First-principles data

hexagonal PtPdSi (space group P-62m, No. 189) by LDA -> density of states N(E) averaged over approximately EF ± 0.2 eV 0.175 states/eV per atom
orthorhombic Cu3In3Sb2 (space group Pmm2, No. 25) by GGA-PBE -> V/N 23.0 Å3/atom
tetragonal Ti2PbBaO6 (space group P4mm, No. 99) by r²SCAN -> computed lowest direct band-gap energy E_dir 2.516 eV
orthorhombic ordered Sr0.5Ca0.5HfO3 (space group Imm2, No. 44) by LDA (remark: doubtful) -> orientationally averaged effective hole mass (harmonic average) 0.775 m_e
orthorhombic PbO (space group Pmn21, No. 31), +1.5% biaxial strain in the (010) plane by rev-vdW-DF2 (remark: doubtful) -> d_max from O to its first coordination shell 2.391 Å
orthorhombic In4B4As3Sb5 (space group Pmm2, No. 25) by optB88-vdW -> computed energy gap 0.00 eV
Li2Pd (space group P6/mmm) by WC -> in-plane ρλ product 19.90 10⁻¹⁶ Ω m², bulk resistivity × MFP, c direction 7.243 10⁻¹⁶ Ω m²
hexagonal Hf3Mg2O8 (space group P63mc, No. 186) by SevenNet-l3i5 (machine-learned potential) -> compression modulus 126 GPa
tetragonal V2O5 (space group I4/mmm, No. 139), at 7.5 GPa by GGA-PBEsol -> V/N 14.5 Å3/atom; vs experiment: V2O5 (Pmmn) at ambient pressure: volume = 12.91 Å³/atom (diffraction)
tetragonal AgZr2 (space group I4/mmm, No. 139), -1% uniaxial strain along [100] by GGA-PBE -> density of states N(E) averaged over approximately EF ± 0.2 eV 0.661 states/eV per atom, average Fermi velocity 4.007 10⁵ m/s, strain energy Es 0.692 meV per atom, stress along the uniaxial loading direction (positive for tension) -0.847 GPa
monoclinic ordered NbAs0.5P0.5 (space group Pc, No. 7), +1% uniaxial strain along [010] by GGA-PBE -> strain energy Es 1.615 meV per atom, stress along the uniaxial loading direction (positive for tension) 3.250 GPa
antifluorite Li2S (space group Fm-3m) by HSE06@PBE -> computed lowest direct band-gap energy E_dir 5.238 eV